Calculated properties

According to MACE-MPA-0 (machine-learned potential), HfZr2MoC2N2 [Cm, #8] (+2.25% biaxial strain in the (001) plane, other dimensions held) has an E_strained − E_unstrained of 16.47 meV atom⁻¹ and an average of the two in-plane principal stresses (tension taken as positive) of 8.984 GPa. At the DFT (PBE) level, FeIrMn2 [Fm-3m, #225] (-0.5% uniaxial strain along [001]) shows an electronic DOS in a window of about ±0.2 eV centered on the Fermi energy of 0.877 states/eV per atom, an average Fermi velocity of 3.210 10⁵ m/s, a spin polarization near E_F of 81.23 %, a maximum spin magnetic moment on a single atom of 2.660 μB, an E_strained − E_unstrained of 0.078 meV atom⁻¹ and an applied uniaxial stress (σ > 0 for tension) of -0.447 GPa. According to HSE06@PBE, wurtzite ZnO [P63mc] (+1.5% uniaxial strain along [11-20]) has a computed minimum direct energy gap of 2.556 eV. In the lab, unstrained ZnO (P63mc) shows a band gap of 3.37 eV (powder, 10 K, photoluminescence). At the DFT (LDA) level, Mo4S4SeTe3 [Pm, #6] (+1% biaxial strain in the (001) plane) shows an electron effective mass m* of 0.70 m₀. At the DFT (PBEsol) level, zinc blende SiGe shows a volume per atom of 21 A^3/atom. According to DFT (PBE), SnSiO4 [P2_1, #4] has a volume per atom of 18 A^3/atom. At the GFN1-xTB (tight binding) level, hcp Cu shows a lowest zone-centre optic mode frequency (negative when imaginary) of 66.80 cm-1. At the DFT (PBE) level, FePt2Ni [P4/mmm, #123] shows a volume per atom of 14 A^3/atom. According to DFT (PBEsol), Na2PtO2 [Immm, #71] (+1.5% uniaxial strain along [001]) has a volume per atom of 14 A^3/atom. In experiments on unstrained Na2PtO2 (Immm), the volume is 13.71 Å³/atom (diffraction). According to DFT (PBE), TaNb6N7 [P-6m2, #187] (+2.4% biaxial strain in the (0001) plane) has a volume per atom of 11 A^3/atom. According to DFT (PBEsol), Zr3MoN4 [Cmmm, #65] has a lattice parameter along the a axis of 6.297 angstrom, a unit-cell edge length b of 8.973 angstrom, a unit cell dimension c of 3.193 angstrom, a ρ of 7.837 g/cm^3, a mean nearest-neighbor separation of 2.236 angstrom and a shortest Zr–X distance (X in the first shell) of 2.225 angstrom. According to MACE-MPA-0 (machine-learned potential), MnSe [P63/mmc] (+0.5% biaxial strain in the (10-10) plane) has a volume per atom of 20 A^3/atom. When unstrained MnSe (P63mc) is measured, the volume is 24.70 Å³/atom (diffraction). According to DFT (PBE), VMn2Al4 [Cmmm] has a volume per atom of 14 A^3/atom. According to PET-OMat-S (machine-learned potential), Ge4S5Se2Te [Cm, #8] (remark: without LO-TO splitting) has a highest phonon wavenumber at q = 0 (without LO–TO splitting) of 318 cm-1. At the DFT (PBEsol) level, Al4SbPAs2 [Pm, #6] (+0.75% uniaxial strain along [001]) shows a lowest zone-centre optic mode frequency (negative when imaginary) of 52.67 cm-1. According to SevenNet-l3i5 (machine-learned potential), ScGeSe2I [I-4m2, #119] (-2.4% biaxial strain in the (001) plane) has an E_strained − E_unstrained of 7.362 meV atom⁻¹ and an average of the two in-plane principal stresses (tension taken as positive) of -1.620 GPa. According to HSE06@PBE, InGa3S4 [P3m1] (+3% uniaxial strain along [1-100]) has a computed band-gap energy of 1.7 eV. At the DFT (PBEsol) level, rock salt ScN (-1.2% uniaxial strain along [110]) shows an electronic DOS in a window of about ±0.2 eV centered on the Fermi energy of 0.030 states/eV per atom, an E_strained − E_unstrained of 2.045 meV atom⁻¹ and an applied uniaxial stress (σ > 0 for tension) of -4.927 GPa. At the DFT (PBEsol) level, hexagonal La2O2S (+2.4% uniaxial strain along [0001]) shows an avg. transverse strain ε_T of -0.653 %. According to r2SCAN+D3(BJ), Ge4Si5C3 [P3m1, #156] (at 2 GPa) has a lattice parameter along the a axis of 3.612 angstrom, a unit cell dimension c of 17.50 angstrom, a ρ of 3.922 g/cm^3, a mean nearest-neighbor separation of 2.079 angstrom, a shortest Ge–X distance (X in the first shell) of 1.984 angstrom and a longest Ge–neighbour distance in the first coordination sphere of 2.390 angstrom. At the DFT (PBEsol) level, Ba2SiVS6 [P-3m1] shows a lattice parameter along the a axis of 6.625 angstrom, a unit cell dimension c of 5.598 angstrom, a ρ of 4.261 g/cm^3 and a mean nearest-neighbor separation of 2.512 angstrom. According to DFT (PBEsol), WMoN [R3m] (at 3 GPa) has a lattice parameter along the a axis of 2.867 angstrom, a unit cell dimension c of 14.87 angstrom, a ρ of 13.83 g/cm^3, a mean nearest-neighbor separation of 2.136 angstrom, a shortest Mo–X distance (X in the first shell) of 2.135 angstrom and a longest Mo–neighbour distance in the first coordination sphere of 2.135 angstrom. At the DFT (PBEsol) level, Fe3Pt2 [P4/mmm, #123] (no spin) shows a lattice parameter along the a axis of 2.598 angstrom, a unit cell dimension c of 17.83 angstrom, a ρ of 15.39 g/cm^3 and a mean nearest-neighbor separation of 2.534 angstrom. According to MACE-MPA-0 (machine-learned potential), a sheet of NbSe2 has a lowest zone-centre optic mode frequency (negative when imaginary) of 112.0 cm-1.